Simulation summary

## Hf4NiPd7Sn4 (P-43m)
HSE06 results
cell volume per atom: 17 Å³ per atom

## C15 ZrCo2 (#227)
r2SCAN results
cell volume per atom: 13 Å³ per atom
lab value: volume = 13.89 Å³/atom (diffraction)

## Na3VSe4 (Immm)
MACE-MPA-0 (machine-learned potential) results
cell volume per atom: 40 Å³ per atom

## NiGe4 (P3121)
r2SCAN results
cell volume per atom: 17 Å³ per atom

## TaW4Cr4 (#139), P = 12 GPa
r²SCAN+rVV10 results
cell volume per atom: 14 Å³ per atom

## RbKNaBi (#186)
r2SCAN results
cell volume per atom: 42 Å³ per atom

## MnFe2In3 (#123)
PET-OMat-S (machine-learned potential) results
remark: not the ground state
cell volume per atom: 17 Å³ per atom

## LaFeSi (#129), (100) biaxial strain, ε = -3%
SevenNet-0 (machine-learned potential) results
cell volume per atom: 19 Å³ per atom

## C2H3As (#36)
vdW-DF3-opt1 results
cell volume per atom: 13 Å³ per atom

## TiNi6Pb (#123)
rMS-RPBEl results
cell volume per atom: 12 Å³ per atom

## SrPdO3 (#194)
SCAN results
cell volume per atom: 13 Å³ per atom

## RbNa5As2 (#71), (010) biaxial strain, ε = -0.5%
r2SCAN results
cell volume per atom: 32 Å³ per atom

## Nb2Ni (#69), Fmm2 ordering
r²SCAN+rVV10 results
cell volume per atom: 15 Å³ per atom

## 1T-palladium ditelluride, (10-10) biaxial strain, ε = -3%
PBEsol results
cell volume per atom: 23 Å³ per atom
lab value: unstrained PdTe2 (P-3m1): volume = 23.90 Å³/atom (113 K, diffraction)

## PuAl2 (#65)
r2SCAN results
cell volume per atom: 19 Å³ per atom

## A15 trichromium silicide
PBEsol results
cell volume per atom: 11 Å³ per atom
lab value: volume = 11.81 Å³/atom (diffraction)

## SnGeTe3 (P-31m), -2% biaxial strain in the (0001) plane
rev-vdW-DF2 results
cell volume per atom: 31 Å³ per atom

## Ru2FeAl (#225), parallel spins
LDA results
cell volume per atom: 13 Å³ per atom

## BaAg2 (#65)
PET-MAD-S 1.6 (machine-learned potential) results
cell volume per atom: 29 Å³ per atom
lab value: BaAg2 (Imma): volume = 28.16 Å³/atom (diffraction)

## Ga4C3 (#166)
SevenNet-0 (machine-learned potential) results
cell volume per atom: 13 Å³ per atom

## In3Ga4Sb6As (Cm)
PBEsol results
cell volume per atom: 30 Å³ per atom

## MgCo2O3 (#65)
PET-OMat-S (machine-learned potential) results
cell volume per atom: 11 Å³ per atom

## In4Al2N3As3 (#156)
MACE-MPA-0 (machine-learned potential) results
cell volume per atom: 20 Å³ per atom

## potassium astatide (#225)
MS-B86bl results
cell volume per atom: 54 Å³ per atom